{"compound": "tribarium diantimonide", "space_group": "P3̄m1", "method": "v2-sregTM", "hole mass (harmonic mean over directions) [m_e]": 0.291}
{"compound": "Ga₂NP", "space_group": "R3m", "system": "under biaxial strain of +1.5% in the (0001) plane", "method": "r²SCAN", "energy relative to the unstrained cell [meV/atom]": 5.191, "mean in-plane stress, positive in tension [GPa]": 3.472}
{"compound": "Zr₂N₂O", "space_group": "I4/mmm", "method": "r²SCAN", "lattice constant a [Å]": 4.014, "lattice constant c [Å]": 11.06, "density [g/cm³]": 4.220, "mean distance to the nearest neighbour [Å]": 2.043, "shortest distance from Zr to its first shell of neighbours [Å]": 1.964, "longest distance from Zr to its first shell of neighbours [Å]": 2.161}
{"compound": "YScO₄", "space_group": "Cm", "method": "MACE-MPA-0 (machine-learned potential)", "remark": "without LO-TO splitting", "top optical phonon [cm⁻¹]": 856}
{"compound": "MgY3C", "space_group": "Pm-3m", "method": "r²SCAN", "volume [Å³ per atom]": 24.9}
{"compound": "CsSrH₂F", "space_group": "P4/mmm", "system": "P = 1 GPa", "method": "r2SCAN+D3(BJ)-ATM", "remark": "without LO-TO splitting", "top optical phonon [cm⁻¹]": 1145}
{"compound": "Mg₂NiCu₃", "space_group": "R3̄m", "method": "HSE06", "energy of formation [eV per atom]": -0.13}
{"compound": "Sc₂HfTe₄", "space_group": "Cmmm", "method": "HSE06", "density of states within about 0.2 eV of the Fermi level [states/eV per atom]": 0.432}
{"compound": "Ta₃N", "space_group": "P6̄m2", "method": "r²SCAN", "lowest optical phonon at the zone centre (negative if imaginary) [cm⁻¹]": -62.41}
{"compound": "Zn₄SnSe₅", "space_group": "I4/mmm", "method": "r²SCAN", "remark": "without LO-TO splitting", "top optical phonon [cm⁻¹]": 191}
{"compound": "ReInAl₂", "space_group": "I4/mmm", "method": "r2SCAN-L", "density of states within about 0.2 eV of the Fermi level [states/eV per atom]": 0.432, "mean Fermi velocity [10⁵ m/s]": 3.860}
{"compound": "Sn₃SeTe₂", "space_group": "C2/c", "method": "PET-OMat-S (machine-learned potential)", "volume [Å³ per atom]": 31.1}
{"compound": "MgGa2Se2Te2", "space_group": "C2", "method": "MACE-MPA-0 (machine-learned potential)", "volume [Å³ per atom]": 29.9}
{"compound": "ScInBiO₂", "space_group": "I4mm", "system": "under biaxial strain of -1.2% in the (001) plane", "method": "revTPSS", "density of states within about 0.2 eV of the Fermi level [states/eV per atom]": 0.201}
{"compound": "Y₆TeO₁₂", "space_group": "R3̄", "method": "HSE06", "calculated band gap [eV]": 4.95}
{"compound": "Rh₂AgZn₃", "space_group": "P4/mmm", "method": "PBEsol", "bulk modulus [GPa]": 162}
{"compound": "Pd3PtAg2S6", "space_group": "P-3m1", "system": "at 4 GPa", "method": "PBEsol", "lowest optical phonon at the zone centre (negative if imaginary) [cm⁻¹]": 69.64}
{"compound": "Rb₂NaIrCl₆", "space_group": "I4/m", "method": "LDA", "remark": "without LO-TO splitting", "top optical phonon [cm⁻¹]": 358}
{"compound": "InGaTe₂", "space_group": "I4/mcm", "system": "-1.5% [100] uniaxial strain", "method": "PBEsol", "lowest optical phonon at the zone centre (negative if imaginary) [cm⁻¹]": -44.04}
{"compound": "SrYPt₂Zn₂", "space_group": "P3̄m1", "method": "HSE06", "lowest optical phonon at the zone centre (negative if imaginary) [cm⁻¹]": 61.60}
{"compound": "W3Cr5", "space_group": "P4/mmm", "method": "optB88-vdW", "energy of formation [eV per atom]": 0.06}
{"compound": "L21 LuAu₂In", "method": "HSE06", "calculated band gap [eV]": 0.00}
{"compound": "Rh₃PdGa₂", "space_group": "P3̄m1", "method": "PET-OMat-S (machine-learned potential)", "elastic constant C44 [GPa]": 58.87, "Poisson's ratio (Hill average)": 0.366, "longitudinal speed of sound in a polycrystal [km/s]": 4.905, "transverse speed of sound in a polycrystal [km/s]": 2.256, "elastic Debye temperature [K]": 311.4}
{"compound": "Nb2Ta4Mo3", "space_group": "P-3m1", "system": "on the lattice of Nb2W4Mo3", "method": "LDA", "density of states within about 0.2 eV of the Fermi level [states/eV per atom]": 0.830}
{"compound": "MgV₂S₄", "space_group": "C2/m", "system": "lattice parameters set to MgV₂Se₄ values", "method": "r²SCAN", "net moment [μB per atom]": 0.57}
{"compound": "K₄Se₃S", "space_group": "P3m1", "method": "r²SCAN", "mean electron mass [electron masses]": 0.55}
{"compound": "KZnAs", "space_group": "P-6m2", "method": "r2SCANh", "calculated smallest direct gap [eV]": 1.315}
{"compound": "MgZn", "space_group": "Cmmm", "method": "r2SCAN-L", "volume [Å³ per atom]": 17.2}
{"compound": "Mg2Zn3S3Te2", "space_group": "R3m", "method": "HSE06", "remark": "without LO-TO splitting", "top optical phonon [cm⁻¹]": 366}
{"compound": "Nb₂Si₃C₅", "space_group": "R3m", "method": "rev-vdW-DF2", "density of states within about 0.2 eV of the Fermi level [states/eV per atom]": 0.430}
{"compound": "cubic diamond (carbon)", "system": "+2.4% [111] uniaxial strain", "expt.": "unstrained C (diamond, Fd-3m): band gap = 5.5 eV", "method": "HSE06", "calculated band gap [eV]": 5.30}
{"compound": "BeZnHg₄TeSe₅", "space_group": "Cm", "method": "r²SCAN", "highest zone-centre vibration of the computed cell [cm⁻¹]": 431.7, "energy of mixing from Be2Hg4TeSe5 and Zn2Hg4TeSe5 in the Cm structure [meV/atom]": 7.898}